r²SCAN+U gives Li3Mn3Ti2O10 (C2/m) a net magnetic moment μ of 0.00 μ_B/atom. r2SCAN gives ordered Hf0.125Ti0.875Sn2O4 (No. 23) a net magnetic moment μ of 0.00 μ_B/atom. r2SCAN gives ZrLu2O5 (No. 62) a net magnetic moment μ of 0.00 μ_B/atom. r2SCAN predicts that Al2NiMn (No. 139) has a net magnetic moment μ of 0.00 μ_B/atom. In experiments on Ni0.5Mn0.5Al (alloy, Pm-3m), the saturation moment per atom is 0.385 μB (4 K, vibrating sample magnetometry).